Simulation summary

LDA predicts that a 2D sheet of germanium monosulfide [R3m, No. 160] (thickness of 3 layers) (remark: doubtful) has an IP of 6.11 eV. When GeS (orthorhombic (GeS-type, Pnma)) is measured, the ionisation energy is 5.7 eV (photoemission).
PBE+D3 predicts that Ag2NaKSe2 [Cm, No. 8] has a reciprocal of the direction-averaged inverse hole effective mass of 0.695 m_0.
PBE predicts that the (100) surface of stishovite (silica) [P42/mnm, No. 136] (film thickness 6.3 Å) has an IP of 8.73 eV. In the lab, SiO2 (amorphous) shows an ionisation energy of 9.4 eV.
PBE+rVV10L predicts that orthorhombic PtSi [Pnma] has a density of states within about 0.2 eV of the Fermi energy of 0.234 states/eV per atom.
WC predicts that the (11-20) surface of Fe2SeTe [P-6m2] (8.0 Å film) has a work function of 4.90 eV.
PET-OMat-S (machine-learned potential) predicts that AlPtCo2 [Pmmm, No. 47] has an incompressibility of 173 GPa.
MACE-MPA-0 (machine-learned potential) gives a neutral Ti self-interstitial in Al2Ti3Y3C2 [P4mm, No. 99] (30-atom supercell, elemental reference states) a formation energy of 0.23 eV.
WC predicts that a Ni5Ba2Ge4(100) slab [C2/m, No. 12] (film thickness 5.4 Å) has a work function of 2.69 eV.
PBEsol gives Zn3CdO4 [Amm2, No. 38] a G_VRH of 26.63 GPa, a Young's modulus E in the Hill approximation of 74.33 GPa, an isotropic Poisson ratio (VRH) of 0.396, a polycrystalline longitudinal elastic wave velocity v_l of 5.182 km/s, a transverse sound velocity v_t of the polycrystalline aggregate of 2.153 km/s and a θ_D from the mean sound velocity of 304.8 K.
PBE predicts that the (110) surface of zinc-blende GaSb [F-43m] (6.6 Å film) has a surface energy of 0.47 J/m2.
LDA gives a tungsten mononitride(10-10) slab [P63mc, No. 186] (film thickness 9.9 Å) a calculated band-gap energy of 0.00 eV.
r2SCAN+rVV10 predicts that TaWMoS6 [Cm] has a volume of 18.4 A^3/atom.
PBEsol gives TiIn [P-6m2] a magnetic moment of 0.22 μ_B/atom.
PBEsol gives SnIn3Au2 [R3m, No. 160] an E_f of -0.23 eV/atom.
LDA gives a Ca4PAsI2(010) slab [C2/m, No. 12] (film thickness 10.9 Å) (remark: doubtful: it includes the strain energy of another functional's geometry) a surface energy of 0.86 J/m2.
PET-OMat-S (machine-learned potential) predicts that γ-brass Zn11Ir2 has an E_f of -0.20 eV/atom.
r2SCAN gives chalcopyrite copper indium diselenide an incompressibility of 61 GPa. In the lab, it shows a bulk modulus of 72 GPa (X-ray diffraction in a diamond anvil cell).
PBE predicts that a neutral Hf vacancy defect in SnHfO4 [F-43m, No. 216] (24-site supercell) has a total spin magnetic moment of the cell of 4.001 μB.
PBEsol gives AlCo2Ti [P4/mmm, No. 123] a cell length a of 2.923 Å and a lattice constant c of 5.602 Å.
PBE gives an In2Sc2YN5(010) slab [Imm2, No. 44] (film thickness 4.6 Å) an electron affinity of 2.60 eV.
r2SCAN predicts that ZrHfN2 [P-1, No. 2] has a cell length a of 3.217 Å, a b lattice parameter of 5.570 Å and a lattice constant c of 5.601 Å.
PBE gives NiCoSi4 [R-3m, No. 166] a cell length a of 3.803 Å, a lattice constant c of 18.67 Å, a ρ of 4.899 g/cm³, a mean nearest-neighbor separation of 2.311 Å and a smallest interatomic separation of 2.296 Å.
PBEsol gives Ga3AlP2As2 [Cm, No. 8] a volume of 21.4 A^3/atom.
PBEsol gives ZnTaB4 [Pmmm, No. 47] a density of states within about 0.4 eV of the Fermi energy of 0.166 states/eV per atom.
LDA gives ZnCdMg2S3O [Pm, No. 6] a volume of 19.2 A^3/atom.
r2SCAN gives a NiPtRu2(010) slab [Cm, No. 8] (film thickness 4.0 Å) a density of states within about 0.2 eV of the Fermi energy of 1.550 states/eV per atom.
PBEsol+D3 gives a 2D sheet of Ga2SSe (remark: doubtful) an IP of 6.09 eV.
PBEsol predicts that Mn-site Cr in MnKCsH6 [F-43m, No. 216] (1 out of 4) has a cell length a of 8.524 Å, an average bond length at the dopant site (6 nearest neighbors) of 1.693 Å and a lattice volume change on a per-atom basis of 0.122 %.
LDA predicts that a 2D sheet of TiHfS4 [P2/m, No. 10] (1 ML) has an IP of 6.17 eV.
PBE gives the (001) surface of ferrite (iron) (film thickness 9.9 Å) (remark: doubtful) a density of states within about 0.2 eV of the Fermi energy of 1.113 states/eV per atom and a spin polarization P close to the Fermi level of -17.24 %.
optB88-vdW gives an yttrium oxide(001) slab [P-421c, No. 114] (film thickness 8.8 Å) a calculated E_g (direct) of 2.844 eV. Experiment gives bulk Y2O3 (Ia-3) a band gap of 5.6 eV (approximate value).
PBE predicts that the (11-20) surface of Al5AsSb4 [R3m] (6.4 Å film) has a calculated band-gap energy of 0.00 eV.